Compound, Space group, Method, K0 [GPa], measured
Ti₁₇S₂₀, "R3m, No. 160", DFT-r2SCAN, 99, -
Cu₃IrMgCa, "R3m, No. 160", DFT-r2SCAN, 114, -
Th₂RbSb₃, "P-3m1, No. 164", r2SCAN+rVV10, 40, -
SnKAs, "P6₃mc, No. 186", DFT-r2SCAN, 29, -
V3Mn5Si16, I4/mmm, DFT-r2SCAN, 187, -
CoFeSi₂, "P2₁, No. 4", DFT-r2SCAN, 230, -
Hf₄Be₄PbTe₄, "C2/m, No. 12", r2SCAN+rVV10, 65, -
diaspore (AlO(OH)), Pnma, DFT-r2SCAN, 155, bulk modulus 145.3 GPa (ultrasonics by Haussühl)
KCoO2, P4/nmm, DFT-r2SCAN, 75, -
IrSiTe, "C2/c, No. 15", r2SCAN+rVV10, 148, -
TlO₂H, "Pnma, No. 62", r2SCAN+rVV10, 96, -
Ca2AuAs, P21/m, DFT-r2SCAN, 54, -
Zr₃Si, "P4₂/n, No. 86", DFT-r2SCAN, 117, -
Zn₂Ir₄KAs₂, "P4/mmm, No. 123", DFT-r2SCAN, 76, -
NiRh3Pt2, P4/mmm, DFT-r2SCAN, 263, -
AlZnCuS₃, "C222₁, No. 20", DFT-r2SCAN, 83, -
La₃SbO₇, "Cmcm, No. 63", DFT-r2SCAN, 129, -
Ga₅V₄O₁₆(PO₄)·H₂O, "P1, No. 1", DFT-r2SCAN, 16, -
Hf₄RbN₅, "R-3m, No. 166", DFT-r2SCAN, 178, -
CaBi₂O₇B₂, "Pnma, No. 62", r2SCAN+rVV10, 61, -
antiperovskite InNi₃C, -, DFT-r2SCAN, 206, -
Ni₃V, "P6₃/mmc, No. 194", DFT-r2SCAN, 233, -
Ru₂PtPdTe₈, "P-1, No. 2", r2SCAN+rVV10, 104, -
WScO₄, "Cmmm, No. 65", r2SCAN+U, 218, -
Ac₃GeS₂, "Immm, No. 71", DFT-r2SCAN, 65, -
V₄GaTe₄Se₄, "F-43m, No. 216", r2SCAN+rVV10, 56, -
AuPdCu₂O₄, "Pnnm, No. 58", DFT-r2SCAN, 161, -
NbInK₂O₅, "Ima2, No. 46", DFT-r2SCAN, 51, -
RbThS2, R-3m, DFT-r2SCAN, 49, -
mercuric fluoride, "P-3m1, No. 164", r2SCAN+D4, 43, "HgF2 (Fm-3m): bulk modulus 94.4 GPa (powder, high-pressure X-ray diffraction)"
TcSn15Ge8Si7Te, P1, DFT-r2SCAN, 57, -
L21 InCu₂La, -, DFT-PBEsol, 84, -